First-principles data

We ran PBEsol on NaBiSSe (I4₁md) (under biaxial strain of -1% in the (110) plane) (remark: doubtful: the k-points may have missed a band edge, or a crossing of bands) and found that its CBM effective mass is 0.13 mₑ.

When BaSnTi₂O₆ (Amm2) is calculated with PBEsol, the ρ_calc is 5.866 g cm⁻³, the average nearest-neighbor distance is 1.991 Å, the unit-cell edge length a is 7.799 Å, the lattice parameter b is 5.637 Å, the c-axis length is 5.766 Å and the ⟨dNN⟩ (Sn site, 12-fold coordination) is 2.820 Å.

When Ti₆IrAu (Pm3̄) is calculated with PBE (remark: doubtful: it includes the strain energy of another functional's geometry), the heat of formation is -0.45 eV per atom.

When B1 InN is calculated with revPBE, the average volume per atom is 13.2 Å3/atom. In the lab, InN (P63mc) shows a volume of 15.39 Å³/atom (diffraction).

We ran PET-OMat-S (machine-learned potential) on BaSn₂ (P3̄m1) and found that its softest optical mode frequency at q = 0 (negative if unstable) is 84.77 cm^-1.

We ran PBE on Hf₂TiSiO₈ (I4̄m2) and found that its average volume per atom is 11.7 Å3/atom.

When PtIrSi₂ (Pmn2₁) (under biaxial strain of +2% in the (001) plane, other dimensions fixed) is calculated with r2SCAN, the DOS within ~0.2 eV of EF is 0.126 states/eV per atom.

We ran PBEsol on ordered Sn₀.₅Si₀.₅O₂ (I4₁md) and found that its CBM effective mass is 0.28 mₑ.

We ran HSE06@PBE on a 2D slab of ordered MoS₀.₅Se₁.₅ (uniaxial Δa/a0 = -1.5%, with a the shortest lattice vector) (remark: doubtful) and found that its E_vac − E_VBM is 5.36 eV.

We ran PET-MAD-S 1.6 (machine-learned potential) on TiNbGe₂Si₂ (F222) and found that its heat of formation is -0.44 eV per atom.

When Lu₂Si₂O₇ (C2/m) (under biaxial strain of +2% in the (010) plane, other dimensions fixed) is calculated with PBEsol (remark: doubtful), the directionally averaged hole effective mass (harmonic mean) is 2.148 mₑ.

We ran SevenNet-l3i5 (machine-learned potential) on Zr7As4O8 (P-1) (remark: doubtful: it relaxed to a cell whose proportions differ from the given one's by over 8%) and found that its G_VRH is 32.95 GPa, its Young's modulus E in the Hill approximation is 88.11 GPa, its VRH Poisson's ratio is 0.337, its aggregate compressional wave velocity VP is 4.889 km s⁻¹, its aggregate shear-wave velocity VS is 2.425 km s⁻¹ and its Debye temperature from elastic wave velocities is 317.5 K.

When CaSrSn₂O₆ (P4/mmm) is calculated with PBEsol, the CBM effective mass is 0.21 mₑ.

We ran HSE06@PBE on Sb2O5 (P21/c) (at 2.5 GPa) and found that its calculated direct band gap is 2.014 eV.

When H2PbFe2As2O10 (C2/m) (-3% biaxial strain in the (100) plane, other dimensions held) is calculated with PBE, the average nearest-neighbor distance is 1.606 Å, the minimum first-shell distance around As is 1.685 Å and the longest center-to-vertex distance in the As coordination polyhedron is 1.756 Å.

We ran PBE+D3(BJ) on Zr₅AsPTe₄ (R3m) (under biaxial strain of -1% in the (0001) plane) and found that its unit-cell edge length a is 3.755 Å, its c-axis length is 61.45 Å, its ρ_calc is 7.118 g cm⁻³, its average nearest-neighbor distance is 2.737 Å, its minimum first-shell distance around Zr is 2.566 Å and its longest center-to-vertex distance in the Zr coordination polyhedron is 2.954 Å.

When Ag2V3S6Te (P-62m) (-2.4% uniaxial strain along [1-100]) is calculated with PBEsol, the DOS within ~0.4 eV of EF is 0.419 states/eV per atom, the E(ε) − E(0) is 4.950 meV per atom and the uniaxial stress σ (positive in tension) is -4.006 GPa.

When In4TeSe2S (P3m1) is calculated with PBE+D3(BJ) (remark: doubtful: the gap is so narrow that the bands may be inverted), the CBM effective mass is 0.06 mₑ.

When MoSn₂ (I4/mmm) is calculated with PBE (remark: without LO-TO splitting), the maximum zone-center phonon frequency (no LO-TO splitting) is 201 cm^-1.

We ran PBE on LaPb₂TaO₆ (R3̄) and found that its CBM effective mass is 0.46 mₑ.

We ran PBEsol on HfZr3O8 (P-42m) (+1% biaxial strain in the (001) plane) and found that its E(ε) − E(0) is 3.649 meV per atom and its average of the two in-plane principal stresses (tension taken as positive) is 5.596 GPa.

We ran MACE-MPA-0 (machine-learned potential) on GeSi₂ (I4̄m2) (under biaxial strain of +0.5% in the (001) plane) (remark: without LO-TO splitting) and found that its maximum zone-center phonon frequency (no LO-TO splitting) is 390 cm^-1.

When Ca₇Ni₄Sn₁₃ (P4/m) is calculated with PBE, the unit-cell edge length a is 11.28 Å and the c-axis length is 4.622 Å. As measured, it has a = 11.2, c = 4.594 Å (diffraction).

When NaAgO (F4̄3m) (under biaxial strain of +2% in the (001) plane) is calculated with PET-MAD-S 1.6 (machine-learned potential), the E(ε) − E(0) is 5.364 meV per atom and the average of the two in-plane principal stresses (tension taken as positive) is 2.853 GPa.

When NaCuH₂O₂ (Pccm) is calculated with PBE, the ρ_calc is 3.401 g cm⁻³, the average nearest-neighbor distance is 1.419 Å, the unit-cell edge length a is 3.229 Å, the lattice parameter b is 5.818 Å, the c-axis length is 6.266 Å and the mean first-shell distance ⟨R⟩ for the O site is 0.986 Å.

We ran LDA on KVSO6 (P212121) (+3.6% shear strain between [100] and [010]) and found that its average nearest-neighbor distance is 1.658 Å, its minimum first-shell distance around V is 1.593 Å and its longest center-to-vertex distance in the V coordination polyhedron is 1.789 Å.

We ran PBE on Li₂LaGa (Fm3̄m) and found that its ρ_calc is 4.513 g cm⁻³, its average nearest-neighbor distance is 2.985 Å, its unit-cell edge length a is 6.893 Å and its ⟨dNN⟩ (Ga site, 8-fold coordination) is 2.985 Å.

We ran HSE06@PBE on scheelite SrWO₄ (I4₁/a) (under uniaxial strain of +1.2% in the [001] direction) and found that its calculated direct band gap is 6.229 eV.

We ran PBEsol on Ti₂PdZn (P4/mmm) (under biaxial strain of -2% in the (001) plane) and found that its average volume per atom is 15.0 Å3/atom.

We ran SevenNet-l3i5 (machine-learned potential) on matlockite (PbFCl) (P4/nmm) (remark: without LO-TO splitting) and found that its maximum zone-center phonon frequency (no LO-TO splitting) is 261 cm^-1.

We ran PBEsol on CuZr (R3̄m) and found that its average volume per atom is 17.4 Å3/atom.

We ran PBEsol on beta′-AgZn (Pm3̄m) (remark: without LO-TO splitting) and found that its maximum zone-center phonon frequency (no LO-TO splitting) is 164 cm^-1.